DFT results

Experimentally, CeCu2Si2 (I4/mmm) has a volume of 16.59 Å³/atom (198 K, diffraction). When CeCu₂Si₂ (space group No. 139) is calculated with rVV10, the average volume per atom is 16.7 A^3/atom. Experimentally, Sr2Nb2O7 (Cmc21) has a volume of 13.58 Å³/atom (diffraction). We ran HSE06+D3 on layered perovskite Sr₂Nb₂O₇ (space group No. 36) and found that its average volume per atom is 13.4 A^3/atom. When Heusler LiPd2Ge (space group Fm-3m) is calculated with vdW-DF-cx, the average volume per atom is 13.5 A^3/atom. When rhombohedral B₄C (space group No. 166) is calculated with r²SCAN+rVV10, the average volume per atom is 7.3 A^3/atom.